DFT results

When tiemannite (HgSe) (+1.5% biaxial strain in the (001) plane) is calculated with r²SCAN, the volume is 30 Å³/atom. Experiment gives unstrained HgSe (F-43m) a volume of 28.07 Å³/atom (diffraction).
When α-cristobalite-like CO2 in P41212 is calculated with PW91, the volume is 8 Å³/atom. In the lab, CO2 (Pa-3) shows a volume of 14.82 Å³/atom (150 K, diffraction).
We ran rigid-ion Morse (force field) on BaSrZrSnO6 in F-43m (+1.5% uniaxial strain along [001]) and found that its volume is 14 Å³/atom.
When HfZrTi4N6 in C2/m is calculated with SevenNet-0 (machine-learned potential), the volume is 10 Å³/atom.
When MoSTe in P-3m1 is calculated with PBE+D3(BJ), the volume is 21 Å³/atom.
We ran GGA-PBE on Pt3Cd3In2 in Pmm2 (-1.5% uniaxial strain along [010]) and found that its volume is 19 Å³/atom.
We ran vdW-DF-cx on InB3Sb4 in P-43m and found that its volume is 22 Å³/atom.
We ran MACE-MPA-0 (machine-learned potential) on ScMnNi4In2 in R-3m (-1.5% biaxial strain in the (0001) plane) and found that its volume is 14 Å³/atom.
When ordered W0.5Mo0.5N in P-3m1 (+1.6% biaxial strain in the (10-10) plane) is calculated with GGA-PBE, the volume is 10 Å³/atom.
We ran r2SCAN+D3(BJ) on In2AlB3N6 in P3m1 and found that its volume is 11 Å³/atom.
When Y3Ag2HgMg3 in Amm2 is calculated with r²SCAN, the volume is 24 Å³/atom.
When InAlPSb in R3m is calculated with r2SCAN+D3(BJ), the volume is 27 Å³/atom.
When TaC2 in P6/mmm is calculated with PET-OMAD-S (machine-learned potential), the volume is 9 Å³/atom.
We ran GGA-PBE on ordered TiSe0.5S0.5 in P-6m2 and found that its volume is 16 Å³/atom.
When AlGaAs2 in P-4m2 (-0.8% biaxial strain in the (001) plane) is calculated with GGA-PBEsol, the volume is 23 Å³/atom.
When GaAlP2 in Cm is calculated with r²SCAN, the volume is 20 Å³/atom.